First-principles data

When a two-dimensional structure of SnSe (in-plane ε_xx = ε_yy = +1%) is calculated with GGA-PBE, the electron affinity χ is 3.4 eV.
When layered perovskite Sr2TiO4 (under biaxial strain of +1.5% in the (100) plane, other dimensions fixed) is calculated with PET-MAD-S 1.6+D3(BJ) (machine-learned potential) (remark: without LO-TO splitting), the maximum zone-center phonon frequency (no LO-TO splitting) is 548 cm-1. Measurements on unstrained Sr2TiO4 (I4/mmm) find a highest zone-centre phonon of 578 cm⁻¹ (powder, Raman).
When ScTaO4 in I-4m2 is calculated with LDA, the average electron effective mass is 0.46 m_0.
We ran HSE06@PBE on Sr2BiTaO6 in Pmm2 (on the lattice of Ba2BiTaO6) and found that its calculated bandgap energy is 2.9 eV.